First-principles data

## β-trisilicon tetranitride, initialized in the P63/m phase
DFT-LDA results
mean electronic relative permittivity: 4.301
experimental value: electronic permittivity = 4

## CdZn2In2O6 in R3m, +0.8% biaxial strain in the (11-20) plane
GGA-PBEsol results
mean electron effective mass: 0.11 electron masses

## copper aluminum telluride (CuAlTe2) in R-3m
GGA-PBE results
density of states within about 0.2 eV of the Fermi level: 0.472 states/eV per atom
mean Fermi velocity: 5.626 10⁵ m/s

## SnSi7 in P3m1, +2% isotropic strain within the (0001) plane
GGA-PBEsol results
density of states within about 0.2 eV of the Fermi level: 0.086 states/eV per atom
energy relative to the unstrained cell: 9.658 meV/atom
mean in-plane stress, positive in tension: 3.550 GPa

## InGa3N3As in P3m1, uniaxial strain ∥ [0001]: -1.2%
MS2 results
density of states within about 0.2 eV of the Fermi level: 0.108 states/eV per atom

## Ag2CuSn in P3m1
PET-MAD-S 1.6 (machine-learned potential) results
volume: 18.0 Å³ per atom

## diiron silicide (Fe2Si) in P63/mmc
DFT-LDA results
remark: doubtful: it includes the strain energy of another functional's geometry
formation energy: -0.39 eV per atom
experimental value: Fe2Si (phase not stated): formation enthalpy = -77.9 kJ/mol

## α-cristobalite silicon dioxide
MACE-MPA-0 (machine-learned potential) results
energy relative to the Cmcm structure: -9.98 meV/atom